We ran HSE06 on rhombohedral NaScTi2O6 (R3, #146) and found that its computed min. direct gap is 5.03 eV, its density is 3.97 g/cm³ and its decomposition energy ΔEd (compound minus competing phases) is 28 meV/atom.
We ran HSE06 on orthorhombic Cs2PbSe2 (Ibam, #72) and found that its computed min. direct gap is 2.22 eV.
When cinnabar (HgS) is calculated with HSE06+D3, the computed min. direct gap is 2.21 eV, the density is 8.38 g/cm³ and the decomposition energy ΔEd (compound minus competing phases) is -174 meV/atom. In experiments on it, the band gap is 2.1 eV (red form) and the density is 8.09 g/cm³ (red, 298 K).
We ran HSE06 on tetragonal CsTlF2 (P4mm, #99) and found that its computed min. direct gap is 4.40 eV.
When monoclinic Cs3InP2 (C2/m, #12) is calculated with HSE06, the computed min. direct gap is 1.43 eV.
We ran HSE06 on Li2CdSiTe4 (I-42m) and found that its computed min. direct gap is 2.12 eV, its density is 4.53 g/cm³ and its decomposition energy ΔEd (compound minus competing phases) is 0 meV/atom.
We ran HSE06 on orthorhombic SiPCl (Pmn2_1, #31) and found that its computed min. direct gap is 3.25 eV.
When orthorhombic HgIBr (I2_12_12_1, #24) is calculated with HSE06, the computed min. direct gap is 2.49 eV. Experimentally, HgIBr (alloy, Cmc21) has a band gap of 2.7 eV (approximate absorption edge from UV-vis diffuse reflectance).